crystal & space group & lab value & functional & calculated band gap with spin-orbit coupling [eV] \\
\hline
Sc$_{2}$HfGa$_{6}$ & P6/mmm & - & r2SCAN meta-GGA & 0.00 \\
Sn$_{4}$SeS$_{5}$ & C2/m & - & HSE06 hybrid DFT & 0.00 \\
PtSbS & P213 & band gap 0 eV (a metal, no gap) & HSE06 hybrid DFT & 0.00 \\
Pa$_{2}$ScB$_{6}$C$_{3}$ & P6/mmm & - & r2SCAN meta-GGA & 0.00 \\
Ba2RhPtGe & P4/nmm & - & r2SCAN meta-GGA & 0.00 \\
Hf$_{2}$Ru$_{12}$P$_{7}$ & P$\bar{6}$ & - & r2SCAN meta-GGA & 0.00 \\
Y2SbTe & R3m & - & r2SCAN+rVV10 & 0.00 \\
Ca$_{2}$Pt$_{4}$SnSi$_{3}$ & P$\bar{4}$m2 & - & r2SCAN meta-GGA & 0.00 \\
BiSb & Imm2 & - & r2SCAN+rVV10 & 0.00 \\
Sc$_{2}$Pt$_{2}$Ga$_{3}$Sn & Cm & - & r2SCAN meta-GGA & 0.00 \\
Ni$_{5}$GeTe$_{2}$ & I4/mmm & - & r2SCAN+rVV10 & 0.00 \\
Fe$_{2}$Pt$_{6}$B & Fm$\bar{3}$m & - & r2SCAN meta-GGA & 0.00 \\